Computed values

HSE06@PBE run on orthorhombic AlB2P3 in Cmcm finished: computed direct band gap = 1.356 eV
PBE+D3(BJ) run on HgSbSeS2, atomically thin sheet finished: computed direct band gap = 1.085 eV
HSE06 run on ordered W0.5Mo0.5S2, atomically thin sheet, +1.5% uniaxial strain in its plane, at right angles to a shortest lattice vector, other dimensions held finished: computed direct band gap = 2.117 eV
LDA run on monoclinic Sn2ZrGeS4Se4 in C2 (remark: doubtful: it relaxed to a cell whose proportions differ from the given one's by over 8%) finished: computed direct band gap = 1.057 eV
PBEsol run on monoclinic CdZnNb2S7 in C2, +1.5% biaxial strain in the (001) plane, other dimensions held finished: computed direct band gap = 0.712 eV
GW (G0W0@PBE) run on half-Heusler TiPtSn, +3% biaxial strain in the (001) plane, other dimensions held finished: computed direct band gap = 1.593 eV
GW (G0W0@PBE) run on tetragonal platinous sulfide in P42/mmc, +1% biaxial strain in the (100) plane finished: computed direct band gap = 1.128 eV [observed: unstrained PtS (P42/mmc): band gap = 0.64 eV (thermal gap)]
HSE06@PBE run on GeBi3SbS7 in P3m1, -3% biaxial strain in the (0001) plane, other dimensions held finished: computed direct band gap = 0.803 eV
r2SCAN run on rhombohedral ordered Mg0.5Cd0.5SnO3 in R3 finished: computed direct band gap = 2.492 eV
PBEsol run on orthorhombic MgZn2O3 in Cmc21, Cmc21 order with 56% unlike pairs finished: computed direct band gap = 1.477 eV [observed: MgZn2O3 (alloy, P63mc): band gap = 3.99 eV (film, optical transmission)]
HSE06@PBE run on InCl in Cmcm finished: computed direct band gap = 1.789 eV
PBE run on trigonal HfSn3Se8 in P-3m1, -3.6% biaxial strain in the (0001) plane, other dimensions held (remark: doubtful: the gap is so narrow that the bands may be crossed or inverted) finished: computed direct band gap = 0.298 eV
HSE06 run on rhombohedral ordered In0.5AlGa0.5O3 in R3, +3% biaxial strain in the (0001) plane finished: computed direct band gap = 4.106 eV
HSE06@PBE run on CaCH2O3Cl in C2/m, +1% biaxial strain in the (001) plane finished: computed direct band gap = 5.459 eV
HSE06@PBE run on trigonal ordered W0.5Mo0.5Se2 in P-3m1, +3% biaxial strain in the (0001) plane finished: computed direct band gap = 1.603 eV [observed: unstrained W0.5Mo0.5Se2 (alloy, P63/mmc): smallest direct gap = 1.56 eV (optical absorption at room temperature)]
HSE06 run on monoclinic ScGa2AlO6 in Cm, +1.5% biaxial strain in the (100) plane finished: computed direct band gap = 4.349 eV